First-principles data

Zr₆CO₂ (space group P3̄1m) by DFT-r2SCAN → electronic DOS in a window of about ±0.2 eV centered on the Fermi energy 0.776 states/eV per atom
Ba2SrCaS4 (space group P2/m), +0.75% uniaxial strain along [100] by sX-LDA → calculated Eg (direct) 2.569 eV, strain energy per atom 0.279 meV atom⁻¹, uniaxial stress σ (positive in tension) 0.529 GPa
Lu₂MoO₆ (space group I4̄2m) by DFT-HSE06 → calculated Eg 5.06 eV
Hf₂TiAl (space group Fm3̄m) by DFT (LDA) → electronic DOS in a window of about ±0.2 eV centered on the Fermi energy 1.374 states/eV per atom, mean Fermi velocity ⟨vF⟩ 2.157 10⁵ m/s, spin polarization around the Fermi energy 16.48 %, maximum local spin moment 0.563 μ_B
InB₂P₃ (space group P3m1) by DFT-HSE06 → electronic DOS in a window of about ±0.2 eV centered on the Fermi energy 0.163 states/eV per atom
CaAg5Ga (space group I-4m2) by BEEF-vdW → volume 20.6 Å³/atom
Ba₂AlNbO₆ (space group Fm3̄m) by DFT-PBEsol → total (electronic + ionic) dielectric constant 26.4
Ag₃TaSSe₃ (space group R3m), -1.5% isotropic strain within the (0001) plane by DFT-r2SCAN (remark: without LO-TO splitting) → highest phonon wavenumber at q = 0 (without LO–TO splitting) 385 1/cm
Ag₂ZnGeS₄ (space group Pc) by DFT-PBEsol → incompressibility 69 GPa
CrAs₂ (space group C2/m), +4.5% [001] uniaxial strain by DFT-r2SCAN (remark: without LO-TO splitting) → highest phonon wavenumber at q = 0 (without LO–TO splitting) 349 1/cm
Rh₅Pb₃ (space group Cmmm) by r2SCAN+SOC → volume 17.1 Å³/atom
TiAgAl (space group P63/mmc) by r2SCAN+rVV10 → formation energy from the elements -0.16 eV atom⁻¹
Si₇C (space group Pmm2), -0.8% [100] uniaxial strain by MEAM (force field) → volume 17.5 Å³/atom
CsRbLi₂Zn₂O₄ (space group C222), +2% [001] uniaxial strain by r2SCAN+D3(BJ)-ATM → total (electronic + ionic) dielectric constant 12.7
ScYAl₂N₄ (space group P2/m) by mBJ → reciprocal of the direction-averaged inverse hole effective mass 0.543 m0
CaLaPt₂Zn₂ (space group P3̄m1) by DFT-r2SCAN → formation energy from the elements -0.89 eV atom⁻¹
NbPtGe (space group P2₁/m) by DFT-PBEsol → formation energy from the elements -0.48 eV atom⁻¹
Ca₂Ir₂GaSi (space group P4mm) by PET-MAD-S 1.6 (machine-learned potential) → formation energy from the elements -0.77 eV atom⁻¹
HgZn4Se2Te3 (space group R3m), +2.4% uniaxial strain along [11-20] by DFT-PBEsol → volume 27.1 Å³/atom
Heusler TiCo₂Si by SCAN → electronic DOS in a window of about ±0.2 eV centered on the Fermi energy 0.211 states/eV per atom, mean Fermi velocity ⟨vF⟩ 4.349 10⁵ m/s, spin polarization around the Fermi energy 100 %, maximum local spin moment 1.150 μ_B
Hf₅Co (space group P4/mmm) by r2SCAN+rVV10 → volume 19.7 Å³/atom
Ga₂BN₂P (space group Imm2), +2% strain along [001], no Poisson relaxation by DFT-HSE06 → calculated Eg (direct) 2.258 eV
Sn₂GeS₅Se (space group P3m1) by r2SCAN+rVV10 (remark: doubtful: the gap is so narrow that the bands may be inverted) → reciprocal of the direction-averaged inverse hole effective mass 0.497 m0
L21 TaNi₂Ga by WC → volume 13.0 Å³/atom; vs measured: volume 13.05 Å³/atom (diffraction)